Simulation summary

Neutral Rh_Pd (next to 10 Pd and 2 Rh) in tetragonal RhPd8 [I4/mmm, tetragonal] (27-site supercell, μ_Rh at the Rh-rich limit) was studied in HSE06 hybrid DFT (remark: doubtful: it includes the strain energy of another functional's geometry), where its E_form equals 0.35 eV.
Within rVV10, a 2D sheet of orthorhombic PuI3 [Cmcm, orthorhombic] (layer number N = 1) is found to have a ΔHf of -1.49 eV atom⁻¹.
A (001)-cut slab of RhAsTe (roughly 12 Å in thickness, outermost As sites occupied by P) was studied in HSE06 hybrid DFT, where its electron affinity (EA) equals 4.60 eV.
Within DD-RSH-CAM, triclinic Cs2GeSe4 [P-1, triclinic] is found to have a computed width of the largest electronic gap close to EF of 3.544 eV and a computed occupied-unoccupied gap of 3.544 eV.
Neutral V_Cr in tetragonal TiCrAl6 [P4/mmm, tetragonal] (32-site supercell, all Δμ = 0 relative to the elemental phases) was studied in BLYP (remark: doubtful: it includes the strain energy of another functional's geometry), where its E_form equals 0.56 eV.
Within DFT-LDA, neutral V_Sn (site 2 of 2) in trigonal ordered Sn0.25Si0.75 [P3m1, trigonal] (cell size N_atoms = 32) (remark: doubtful: a label or description may not fit the structure that was computed) is found to have an average DOS within approximately ±0.4 eV of the Fermi level of 0.145 states/eV per atom.
Within HISS, a (100)-cut slab of Na3H2I (thickness: approx. 9 Å, indexing: ordered cell, substitution: K for outermost Na) is found to have a computed min. direct gap of 4.245 eV.
Sn substituting for In (site 1 of 4) in In4GaAlSb6 [C2] (12.5% Sn) was studied in HSE06 hybrid DFT, where its average DOS within approximately ±0.4 eV of the Fermi level equals 0.354 states/eV per atom.
orthorhombic Ag2SiSeTe2(010) surface [Cmc21, orthorhombic] (film thickness 11.1 Å) was studied in HSE06 hybrid DFT, where its computed electronic band gap equals 1.61 eV.
When InP0.4As0.6 (alloy, F-43m) is measured, the band gap is 0.79 eV (film, 77 K, photoluminescence). Within r2SCAN meta-GGA, monoclinic ordered InP0.4As0.6 [Cm, monoclinic] is found to have a computed width of the largest electronic gap close to EF of 0.424 eV and a computed occupied-unoccupied gap of 0.424 eV.
Neutral V_Te (site 2 of 3) in trigonal TiPtSTe3 [P3m1, trigonal] (cell size N_atoms = 24) was studied in r2SCAN+D3(BJ), where its average DOS within approximately ±0.4 eV of the Fermi level equals 0.573 states/eV per atom, its spin polarization P close to the Fermi level equals 20.90 %, its net spin magnetisation per cell equals 0.558 μ_B and its highest spin magnetic moment among all atomic sites equals 0.324 μ_B.
Within DFT-LDA, V2CGe [R3m] is found to have an average DOS within approximately ±0.4 eV of the Fermi level of 0.680 states/eV per atom.
Within HSE06 hybrid DFT, Hf2S [P63/mmc] is found to have an average DOS within approximately ±0.4 eV of the Fermi level of 0.335 states/eV per atom.
The (100) surface of InAl4Sb5 [I-4m2] (6.6 Å film) was studied in HSE06 hybrid DFT, where its computed electronic band gap equals 0.48 eV.
Within MACE-MPA-0 (machine-learned potential), monoclinic YMo2W2Cu3O12 [C2/m, monoclinic] is found to have an isotropic shear modulus μ (Hill approximation) of 55.55 GPa, a modulus of elasticity (Hill average) of 152.4 GPa, a highest Γ-point phonon frequency of the simulation cell of 658.6 cm^-1, a mixing energy relative to YW4Cu3O12 and YMo4Cu3O12 in the Im-3 structure of -30.13 meV per atom, an isotropic Poisson ratio (VRH) of 0.372 and a polycrystalline P-wave velocity of 6.086 km s⁻¹.
hexagonal Y3NiZn2Al3(10-10) surface [P-62m, hexagonal] (film thickness 6.0 Å) was studied in BLYP, where its work function equals 2.06 eV.